formula  symmetry  case  method  cell volume per atom [Å3/atom]  measured
CdZn3S3Te  P3m1  -1.5% uniaxial strain along [1-100]  DFT-PBEsol  22.5  -
Pt5InP  P4/mmm  -  MACE-MPA-0 (machine-learned potential)  16.1  -
1T-NbTe2  P-3m1  -  vdW-DF-cx  25.7  NbTe2 (C2/m): volume 26.20 Å³/atom (diffraction)
GeSi3  R-3  +0.5% [0001] uniaxial strain  SG4  18.3  -
Ta-Rh-Ni compound TaRhNi2  I-4m2  -  DFT-PBEsol  12.8  -
rhombohedral Ca3SiO5  R3m  -  PET-OMAD-S+D3(BJ) (machine-learned potential)  13.2  volume 13.10 Å³/atom (diffraction)
SnSi7 (tin silicide)  Amm2  -  DFT-r2SCAN  21.7  -
Li2LaAgI6 (lithium lanthanum silver iodide)  P-3m1  -  DFT-r2SCAN  53.0  -
Fr4Au4SeS3  Imm2  -  r²SCAN+rVV10  34.7  -
CdHgZn3S5  R3m  -  SG4  21.4  -
hcp In  -  -  DFT-r2SCAN  26.5  In (I4/mmm): volume 25.49 Å³/atom (diffraction)
Ge4C  R3m  +2% equibiaxial strain in (0001)  GFN1-xTB (tight binding)  20.4  -